Within r²SCAN on HSE06 geometries, a vacancy of Hf next to a vacancy of O in monoclinic HfO2 [P21/c] (charge -3, spin 1/2, on the O site with 3 Hf at a mean 2.08 Å, about C1 symmetry, nucleus: O with 4 Hf at 2.15 to 2.23 Å, 2.23 Å from the atom with the most spin) (remark: the sign means little, as η is near 1) is found to have a ¹⁷O NQCC of -0.61 MHz.

Within LDA, Ti-substituted Pca2₁ Hf0.5Zr0.5O2, 6.25% of cation sites (ε = -3% (biaxial), (111) film, Hf15Zr15Ti2O64 SQS supercell, uniform P reversal, oxygen moving across the cation planes via a Pbcm structure) (remark: the same calculation in r2SCAN+rVV10 missed its lab check; real films switch at far lower fields) is found to have an Ec (intrinsic, max. path slope, forward) of 14.8 MV/cm and an intrinsic coercive field for backward switching, from the steepest slope of the energy path of 13.6 MV/cm.

Within ωB97M-V//r²SCAN+rVV10, the ligand transfer F* + HCl → Cl* + HF, which hands Cl to a top Zr atom (originally bonded to 5 F and 3 O) on fluorinated monoclinic ZrO2(-111) surface at a F coverage of 18.0 nm⁻² (1.33 nm^2 surface supercell) (remark: not checked against measurements; the starting site has a lower form; the surface is metastable, as it has a lower form) is found to have an adsorption energy of the reactant in the initial state, negative when bound of -0.38 eV.

the reaction CCHCHO* + O* → CCHCO* + OH* on the Ru(0001) surface was studied in RPBE//rev-vdW-DF2 (remark: not checked against measurements), where its reaction energy at infinite separation of the adsorbed species equals 0.64 eV.

A Hf atom (in C4H9Cl2HfO; bonded to O and 2 Cl, and to 2 O of the surface) of the adsorbed product of the step O-HfCl3* + tBuOH → O-HfCl2(OtBu)* + HCl (earlier: HfCl4 binds at O-H and loses Cl as HCl) on α-cristobalite SiO2 (101) with silanol number αOH = 4.9 nm⁻² (single silanols) (θ = 0.61 nm⁻²) was studied in PBEsol ΔSCF on r²SCAN+rVV10 geometries (remark: its lab check passed, but had no case like this; its calibration, in a metal, may not carry over; the product may have lower forms; less sure for a transition metal in a compound), where its Hf 4f7/2 binding energy (referenced to the vacuum level of the adsorbate-free surface, calibrated to one measured line) equals 22.36 eV.

Within r²SCAN, SrCu2Ge2 [I4/mmm] is found to have an a-axis lattice constant of 4.247 angstrom and a c of 10.205 angstrom. In the lab, it shows a = 4.28, c = 10.31 Å.

Within r²SCAN+rVV10, the 180° domain wall on (10-10) in R3c LiTaO3 (the X wall, at +3% biaxial strain across the polar axis) is found to have a domain wall width 2ξ from a tanh fit of 2.7 angstrom.

Within B2GP-PLYP-D3(BJ)//ωB97X-D3(BJ), ion-pair production in the gas phase (e + YCl2 → YCl⁺ + Cl⁻ + e) (remark: not checked against measurements) is found to have a thermodynamic threshold (T = 0 K) of 7.95 eV.